DFT results

MoVC2 (P63/mmc)
functional: PET-OMat-S (machine-learned potential)
volume: 9.9 A^3/atom

TiAl (Cmcm)
functional: DFT-HSE06
volume: 16.2 A^3/atom

AlB2-type HfB2, +1% uniaxial strain along [1-100]
functional: DFT-r2SCAN
volume: 9.9 A^3/atom
measured: unstrained HfB2 (P6/mmm): volume 9.90 Å³/atom (diffraction)

TbTlSe2 (R-3m, No. 166)
functional: HISS
volume: 29.4 A^3/atom

chalcopyrite ZnGeAs2 (I-42d), +2.4% biaxial strain in the (110) plane
functional: DFT (LDA)
volume: 22.5 A^3/atom
measured: unstrained ZnGeAs2 (I-42d): volume 22.40 Å³/atom (diffraction)

Mg2Y6Ga3Si (I4mm, No. 107)
functional: DFT-PBEsol
volume: 23.1 A^3/atom

TiNbRu3Al (Amm2, No. 38)
functional: optB88-vdW
volume: 14.7 A^3/atom

SrO2 (Cmcm, No. 63)
functional: DFT-PBEsol
volume: 17.1 A^3/atom
measured: SrO2 (I4/mmm): volume 13.76 Å³/atom (diffraction)

Au6Bi3Te2Se (Cm, No. 8)
functional: mBEEF
volume: 23.7 A^3/atom

Ga4B2As3Sb3 (P3m1, No. 156)
functional: N12
volume: 22.3 A^3/atom

Zr2AgCu (P4mm, No. 99)
functional: DFT-r2SCAN
volume: 18.7 A^3/atom

Pt4Pd (R-3m)
functional: DFT-r2SCAN
volume: 15.2 A^3/atom